Simulation summary

The (001) facet of cubic NaCrF$_{6}$ [Fm$\bar{3}$m] (t$_{film}$ = 4.1 Å) was studied in HSE06, where its ionisation energy equals 10.1 eV. Within SCAN+rVV10, rhombohedral Pd$_{3}$Pb [R$\bar{3}$m] is found to have a V/N of 17 Å3/atom. Experimentally, Pd3Pb (Pm-3m) has a volume of 16.16 Å³/atom (diffraction). The (110) facet of orthorhombic BaZnIn$_{4}$ [Cmcm] (t$_{film}$ = 9.0 Å) was studied in LDA (remark: doubtful), where its DOS within ~0.2 eV of E$_{F}$ equals 0.403 states/eV per atom. Within r2SCAN+D3(BJ)-ATM, the (11-20) surface of KLaS2 [R-3m] (6.4 Å film) is found to have a γ$_{surf}$ of 0.9 J/m². Within BLYP, the (101) facet of tetragonal Cr$_{5}$Al [P4/mmm] (t$_{film}$ = 8.2 Å) (remark: doubtful) is found to have an electron work function of 3.1 eV. The (11$\bar{2}$0) facet of rhombohedral Ag$_{3}$Cu$_{2}$Al$_{3}$ [R3m] (t$_{film}$ = 7.1 Å) was studied in HSE06, where its calculated band-gap energy equals 0.0 eV. Within r2SCAN, the Sb$_{Ni}$ defect in tetragonal NiC$_{4}$N$_{6}$ (nickel dicyanamide) [P4$_{2}$/mnm] (1 out of 4) (remark: doubtful: the cells may differ in a second way, such as a distortion that only some of them made, so their differences needn't come from the stated change) is found to have a substitutional energy of 2.9 eV. The Fe$_{Rh}$ defect in hexagonal Hf$_{3}$Rh$_{2}$In$_{3}$ [P$\bar{6}$2m] (1 out of 6) was studied in r2SCAN, where its unit cell dimension a equals 7.439 Å, its c lattice constant equals 3.231 Å, its average distance from the dopant site to its 11 nearest neighbors equals 2.848 Å and its relative change in volume per atom equals -1.095 %. The (010) facet of orthorhombic SnPtO$_{4}$ [Cmmm] (t$_{film}$ = 6.6 Å) was studied in HSE06, where its electron affinity χ equals 6.3 eV. The (111) facet of cubic YGa$_{3}$ [Pm$\bar{3}$m] (t$_{film}$ = 12.2 Å) was studied in LDA, where its DOS within ~0.2 eV of E$_{F}$ equals 0.360 states/eV per atom. The (001) facet of α-cristobalite silica (t$_{film}$ = 12.3 Å) was studied in SCAN+rVV10 (remark: doubtful: it includes the strain energy of another functional's geometry), where its γ$_{surf}$ equals 2.2 J/m². Measurements on SiO2 (phase not stated) find a mean surface energy of 0.287 J/m² (surface free energy in vacuo). Sc6In2O [Fm-3m] was studied in PBEsol (remark: without LO-TO splitting), where its highest-frequency Γ mode without LO–TO splitting equals 425 cm^-1. Within PBEsol, triclinic Na$_{8}$Mo$_{2}$N$_{4}$S$_{3}$O [P1] is found to have a V/N of 19 Å3/atom. The (100) surface of La2Rh2Pd [Immm] (4.6 Å film) was studied in PBEsol, where its γ$_{surf}$ equals 1.2 J/m². Within HSE06, the (11$\bar{2}$0) facet of rhombohedral NiGeO$_{3}$ [R$\bar{3}$] (t$_{film}$ = 7.4 Å) is found to have a nearest-neighbor distance averaged over all atoms of 1.845 Å, a film thickness (nucleus to nucleus) of 6.990 Å and a shortest nearest-neighbor distance of 1.720 Å. Within HSE06, Ni substituting for Co (site 6 of 7) in RhCo [P3m1] (14.3% Ni) is found to have a DOS within ~0.4 eV of E$_{F}$ of 0.495 states/eV per atom, a spin polarisation near the Fermi level of -33.31 %, a M$_{tot}$ per cell of 21.61 μ_B and a max. atomic spin moment m$_{s}$ of 2.418 μ_B. The Li$_{Ag}$ defect in tetragonal Mg$_{2}$Sc$_{3}$Ag [P4/mmm] (11.1% Li-doped) was studied in optB88-vdW, where its DOS within ~0.4 eV of E$_{F}$ equals 1.111 states/eV per atom. Within HSE06, the Ag$_{Au}$ defect in cubic HfAuIn [F$\bar{4}$3m] (1 out of 16) is found to have a calculated widest band gap in the vicinity of the Fermi level of 0.595 eV and a calculated HOMO-LUMO gap of 0.595 eV. Within r2SCAN, the Mg$_{Zn}$ defect in monoclinic Ca$_{3}$Zn$_{2}$As$_{4}$ [C2/m] (1 out of 8) is found to have a DOS within ~0.4 eV of E$_{F}$ of 0.113 states/eV per atom. Within HSE06, RbCrS2O8 [P-3] is found to have a calculated widest band gap in the vicinity of the Fermi level of 5.036 eV, a calculated HOMO-LUMO gap of 5.036 eV and a max. atomic spin moment m$_{s}$ of 2.609 μ_B. The Ta$_{W}$ defect (site 1 of 2) in hexagonal W$_{4}$MoC$_{5}$ [P$\bar{6}$m2] (1 out of 16) was studied in BEEF-vdW (remark: doubtful: it includes the strain energy of another functional's geometry), where its substitutional energy equals -0.1 eV. Within r2SCAN, Zn substituting for Li in Li2CuAsS4 [I-42m] (1 in 8) is found to have a substitutional energy of 1.4 eV. The Al$_{Ge}$ defect (site 1 of 5) in orthorhombic Ge$_{7}$C [Pmm2] (1 out of 56) was studied in r2SCAN, where its substitutional energy equals 0.2 eV. The (110) surface of WRuGe2 [Fm-3m] (4.3 Å film) was studied in HSEsol+SOC, where its calculated band-gap energy equals 0.0 eV. Zn substituting for Mn (site 1 of 2) in Mn2FeCoN4 [I-4] (1 in 8) was studied in PBEsol, where its DOS within ~0.4 eV of E$_{F}$ equals 0.694 states/eV per atom. Nb5SiAs2 [I4/mcm] was studied in PBEsol, where its formation energy per atom equals -0.7 eV atom⁻¹. Within HSE06, the (110) surface of La2RhPdGe4 [Amm2] (6.2 Å film) is found to have an electron work function of 3.9 eV. The (110) facet of tetragonal W$_{8}$Cr [I4/mmm] (t$_{film}$ = 13.2 Å) was studied in HSE06, where its DOS within ~0.2 eV of E$_{F}$ equals 0.498 states/eV per atom. Within WC, tetragonal Fe$_{3}$CoPt$_{4}$ [P4/mmm] is found to have a DOS within ~0.2 eV of E$_{F}$ of 0.800 states/eV per atom, a spin polarisation near the Fermi level of -54.11 % and a max. atomic spin moment m$_{s}$ of 2.965 μ_B. The (010) surface of Al2Te3 [Cc] (6.3 Å film) was studied in PBEsol, where its calculated direct band gap equals 1.120 eV. When bulk Al2Te3 (hexagonal, P63mc) is measured, the band gap is 2.3 eV. The (11-20) surface of Rh3Zn2Sb [P-3m1] (4.3 Å film) was studied in r2SCAN+SOC, where its electron work function equals 4.7 eV. The neutral V$_{Ni}$ defect (14-fold site) in rhombohedral Au$_{2}$Ni$_{3}$Sn$_{2}$ [R$\bar{3}$m] (calculated in a cell of 28 atoms) was studied in r2SCAN+rVV10, where its DOS within ~0.4 eV of E$_{F}$ equals 0.459 states/eV per atom.